Simulation summary

Rb4MoS4 (P-43m), neutral S vacancy, 36-atom cell; PBEsol; net spin magnetic moment per cell: 8 μB; maximum local spin moment: 1.520 μB
BaCa4Te5 (C2/m), (110) surface, 8.6 Å film; HSE06; average nearest-neighbor distance ⟨d_NN⟩: 3.009 Å; geometric slab thickness excluding atomic radii: 8.095 Å; shortest interatomic distance: 2.848 Å
Pt5Fe4 (I4/mmm); r2SCAN; formation energy per atom: -0.25 eV per atom
IrTiGe (Pnma), (010) surface plane, 7.9 Å slab; HSE06; calculated minimum direct energy gap: 0.386 eV
NiPd2CoFe4 (P4mm), (110) surface plane, 3.7 Å slab; r2SCAN; WF: 4.64 eV
4H-Ge, Mo_Ge defect (site 2 of 2), 1 in every 32 substituted; PBEsol+DMFT; largest local d moment surviving at long times in the paramagnet: 1.970 μB; largest equal-time local magnetic moment of any d shell: 2.498 μB
Hf3NbTi2C6 (C2/m), neutral Hf-on-Ti antisite, 24-atom cell, from the pure elements; r2SCAN+SOC (remark: doubtful: it includes the strain energy of another functional's geometry); defect formation enthalpy ΔH_f: -0.17 eV
CdSbO2Cl (P2_1/m), (010) surface plane, 12.0 Å slab; PBEsol; calculated band gap E_g: 2.49 eV
Mo3V2 (R-3m); r2SCAN; DOS near E_F (about ±0.2 eV): 0.585 states/eV per atom
Ti2Hf3N5 (I4/mmm), V_Hf^{0} defect (site 2 of 2), 50-atom host supercell; HSE06; DOS near E_F (about ±0.4 eV): 0.261 states/eV per atom
MgTl2SiTe4 (I-42m); PET-OMat-S (machine-learned potential); volume per atom: 33.0 A^3/atom
chalcopyrite ZnSiP2 (I-42d), Rh substituting for Si, 12.5% Rh; HSE06; calculated maximum gap around the Fermi energy: 0.510 eV; calculated occupied-unoccupied gap: 0.000 eV; net spin magnetic moment per cell: 1 μB; maximum local spin moment: 0.418 μB [experiment: undoped ZnSiP2 (I-42d): band gap = 2.2 eV (approximate value)]
CuFeAs2O6 (R3); HSEsol (remark: doubtful); net magnetization: 0.30 μ_B/atom
In2PSb (Pm), V_P^{0} defect (site 1 of 3), 24-atom supercell, elemental reference states; PBEsol; defect formation enthalpy ΔH_f: 1.83 eV
Ta2Hf5C7 (C2/m), V_C^{0} defect (site 4 of 4), 42-atom host supercell; r2SCAN; DOS near E_F (about ±0.4 eV): 0.212 states/eV per atom
Mg3Cd2Zn3S8 (Pm), Ga substituting for Mg (site 3 of 3), 1 in 6; HSE06 (remark: doubtful: it includes the strain energy of another functional's geometry); substitution energy E_sub: 3.05 eV
MgMn2F6 (R-3); r2SCAN+rVV10; formation energy per atom: -3.13 eV per atom
VMgO3 (Cmcm), (010) surface plane, 20.3 Å slab; r2SCAN; net magnetization: 0.20 μ_B/atom
Mg2GeSi2O8 (C2/m); rigid-ion Morse (force field); Hill-averaged shear modulus G_H: 82.91 GPa; Hill Young's modulus E_H: 207.1 GPa; Poisson's ratio (Voigt–Reuss–Hill average): 0.249; v_L (polycrystal): 8.154 km s⁻¹; shear sound speed (polycrystalline): 4.714 km s⁻¹; θ_D from elastic constants: 712.5 K
Ir (P6_3/mmc), (0001) surface plane, 6.6 Å slab; WC; WF: 5.79 eV [experiment: Ir (Fm-3m): work function = 5.6 eV (approximate, effective work function of electrode)]
Ti2N2S (Cmc21); HSE06; a: 11.38 Å; cell parameter along the b axis: 5.926 Å; lattice constant c: 5.323 Å; mass density: 2.883 g/cc; average nearest-neighbor distance ⟨d_NN⟩: 1.966 Å; shortest interatomic distance: 1.888 Å
MgAu5Bi (P4/mmm), Ag substituting for Au (12-fold site), 1 in 20; r2SCAN; a: 4.063 Å; lattice constant c: 8.607 Å; average distance from the dopant site to its 12 nearest neighbors: 2.880 Å; ΔV/V (per-atom volumes): 0.029 %
ScAs3S6 (P2_1/m), Cl_S defect (site 2 of 6), 1 in every 24 substituted; rVV10; substitution energy E_sub: 0.01 eV
Ag5SbS4 (Cmc21); r2SCAN; a: 7.791 Å; cell parameter along the b axis: 12.39 Å; lattice constant c: 8.802 Å [experiment: a = 7.833, b = 12.458, c = 8.527 Å (diffraction, on the paper's own axes)]